DFT results

Ni2BaSb2 (space group I4/mmm, No. 139) by r²SCAN+rVV10 => formation energy -0.59 eV per atom
Au2HgSeS (space group P31, No. 144) by r²SCAN+rVV10 => ρ 9.28 g/cm^3, cohesive energy of the solid 2.93 eV per atom
Ni3Fe3Se5S3 (space group R3m) by r2SCAN => formation energy -0.43 eV per atom
LuAP (LuAP) by HSE06 => average volume per atom 9.9 Å³/atom
CuLa4LiO8 (space group Cmmm, No. 65) by PBE => ρ 6.73 g/cm^3, energy above the lowest-energy combination of other phases 22 meV atom⁻¹, cohesive energy of the solid 6.10 eV per atom
L21 ZnCo2Ge by r2SCAN => ρ 9.22 g/cm^3, energy above the lowest-energy combination of other phases 41 meV atom⁻¹, cohesive energy of the solid 3.73 eV per atom, DOS at E_F 0.34 per eV per atom
ZrPdSn (space group F-43m) by HSE06 => average volume per atom 21.2 Å³/atom [lab value: volume 21.05 Å³/atom (diffraction)]
AlGaB2O6 (space group C2/c, No. 15) by HSE06 => theoretical smallest direct band-gap energy E_g,dir 7.21 eV
BiBaLi (space group P63/mmc, No. 194), pair: Ba Li by a learned potential => lowest energy to swap two atoms with a machine-learned force field (MLFF-optimized cells, not reoptimized by DFT) 2.60 eV
Li2CdC2O6 (space group R-3, No. 148) by r²SCAN+D4 => total magnetic moment per atom 0.00 Bohr magnetons per atom
BiCs4Cl (space group I41/a, No. 88) by PBE => ρ 3.43 g/cm^3, energy above the lowest-energy combination of other phases 44 meV atom⁻¹, cohesive energy of the solid 2.00 eV per atom, DOS at E_F 0.04 per eV per atom
ReNiBiO6 (space group P21, No. 4) by a learned potential, on a structure that the potential relaxed and DFT didn't => MLIP-relaxed volume (no DFT relaxation) 14.51 Å³/atom, MLFF formation energy E_form of the MLFF-optimised structure without DFT re-optimisation -1.397 eV per atom, MLP-predicted formation energy with respect to competing phases for a structure relaxed by the MLP only, without DFT 45 meV atom⁻¹
Ag2Li3NaS3 (space group Ama2, No. 40) by PBE => ρ 3.37 g/cm^3, cohesive energy of the solid 3.13 eV per atom
Tc7U4Si6 (space group Im-3m, No. 229) by r2SCAN => total magnetic moment per atom 0.16 Bohr magnetons per atom
FeMnRbF6 (space group Pmmm, No. 47) by r²SCAN+rVV10 => average volume per atom 14.7 Å³/atom
IrAsS (space group Pca21) by PBE => total magnetic moment per atom 0.00 Bohr magnetons per atom
Fe2CdMgS5 (space group P3m1, No. 156) by r2SCAN => stabilization energy of the most stable spin configuration found, collinear or not, relative to the trial's own configuration 39.8 meV per magnetic atom, energy lowering due to spin noncollinearity with the structure frozen 39.0 meV per magnetic atom, relative spin angle θ for the closest neighbors that are not collinear 120 °, stabilisation energy of non-collinear magnetic order with respect to the lowest-energy collinear order 29.4 meV per magnetic atom, noncoplanar energy gain ΔE vs. the lowest collinear or coplanar spin arrangement 0.0 meV per magnetic atom, energy of the FM state above the lowest magnetic order (collinear or noncollinear) 380 meV per magnetic atom
TiSr2SiO6 (space group Fm-3m, No. 225) by HSE06 => formation energy -3.10 eV per atom
OsV2B2 (space group P4/mbm, No. 127) by PBE => formation energy -0.62 eV per atom
As2Cl3F3 (space group Pmn21, No. 31) by r²SCAN+rVV10 => average volume per atom 22.0 Å³/atom
MnPbCs4Te4 (space group I-4, No. 82) by PBE => total magnetic moment per atom 0.00 Bohr magnetons per atom
Zr5YC2N (space group P3m1, No. 156) by r2SCAN => formation energy -0.88 eV per atom
CrTiH4 (space group R-3m, No. 166) by r2SCAN => maximum local magnetic moment 2.48 μB, net magnetization 0.00 T, Fermi-level spin polarization magnitude 0.0 %, energetic preference for ferromagnetism over the lowest-lying alternative ordering -56 meV per magnetic atom
Y2RbH7 (space group Cmmm, No. 65) by PBE => average volume per atom 16.5 Å³/atom